Y$_2$ScIn (space group P4/mmm) by r2SCAN meta-GGA -> volume 27.1 Å³ per atom
CsAgCu$_2$Se$_2$ (space group C2/m) by r2SCAN+rVV10 -> volume 29.7 Å³ per atom
dimagnesium titanate (space group Pbam) by r2SCAN meta-GGA -> volume 10.2 Å³ per atom
Sr$_3$Te$_2$O$_9$ (space group P6$_3$/mmc) by r2SCAN meta-GGA -> volume 13.8 Å³ per atom
CrFeCoSi (space group F-43m) by r2SCAN meta-GGA -> volume 10.8 Å³ per atom
SrLaAuZn (space group P4mm) by r2SCAN meta-GGA -> volume 27.8 Å³ per atom
K$_2$Ag$_3$Br$_8$ (space group C2/m) by r2SCAN+rVV10 -> volume 31.9 Å³ per atom
Ra$_2$HgF$_6$ (space group Immm) by r2SCAN meta-GGA -> volume 19.0 Å³ per atom
Ag$_4$SbTe$_2$ (space group C2) by r2SCAN+rVV10 -> volume 24.2 Å³ per atom
Ti$_8$NbBi$_2$ (space group C2/m) by r2SCAN meta-GGA -> volume 18.7 Å³ per atom
CoRh (space group Pmma) by r2SCAN meta-GGA -> volume 12.6 Å³ per atom
LiFeV(PO$_4$)$_2$F$_2$ (space group P1) by r2SCAN+U -> volume 11.4 Å³ per atom
C54 titanium digermanide (space group Fddd) by r2SCAN meta-GGA -> volume 15.8 Å³ per atom; vs expt.: volume 15.97 Å³/atom (diffraction)
Mg$_8$Pd$_2$Sn (space group Imm2) by r2SCAN meta-GGA -> volume 20.1 Å³ per atom
EuB$_5$O$_7$F$_3$ (space group Cmc2$_1$) by r2SCAN meta-GGA -> volume 11.0 Å³ per atom
Li$_3$Mg$_2$PaSe$_6$ (space group C2/m) by r2SCAN meta-GGA -> volume 21.4 Å³ per atom
Ba6Sn2F (space group P21/c) by r2SCAN meta-GGA -> volume 43.5 Å³ per atom
Ti$_5$Au$_6$Al (space group Immm) by r2SCAN meta-GGA -> volume 16.9 Å³ per atom
TiMnPt6 (space group P4/mmm) by r2SCAN meta-GGA -> volume 15.0 Å³ per atom
Ag$_2$ZnAl$_3$ (space group P6$_3$/mmc) by r2SCAN meta-GGA -> volume 16.1 Å³ per atom
Ag$_3$Mg$_4$Mo$_6$O$_{24}$ (space group P$\bar{1}$) by r2SCAN meta-GGA -> volume 14.4 Å³ per atom
Ba2Mg4AgGe3 (space group P-4m2) by r2SCAN meta-GGA -> volume 25.1 Å³ per atom
RbMnRu$_2$O$_8$ (space group P$\bar{1}$) by r2SCAN meta-GGA -> volume 15.8 Å³ per atom
CeIr$_4$B$_4$ (space group P4$_2$/n) by r2SCAN meta-GGA -> volume 13.0 Å³ per atom
AgNb$_3$S$_6$ (space group P6$_3$/mcm) by r2SCAN meta-GGA -> volume 19.9 Å³ per atom
MnTe$_3$ (space group P2$_1$/c) by r2SCAN+rVV10 -> volume 29.4 Å³ per atom
Y2Rh3CuGa4 (space group P-4m2) by r2SCAN meta-GGA -> volume 17.5 Å³ per atom
Mg8PdAg2 (space group C2/m) by r2SCAN meta-GGA -> volume 19.7 Å³ per atom
Zr$_4$TiZn (space group P4/mmm) by r2SCAN meta-GGA -> volume 20.9 Å³ per atom
CaLaNiO$_4$ (space group I4mm) by r2SCAN+U -> volume 12.4 Å³ per atom
cobalt(II) niobate (space group C2/m) by r2SCAN+U -> volume 12.3 Å³ per atom; vs expt.: CoNb2O6 (Pbcn): volume 11.32 Å³/atom (diffraction)
KTl$_2$InCl$_6$ (space group R$\bar{3}$) by r2SCAN+rVV10 -> volume 29.8 Å³ per atom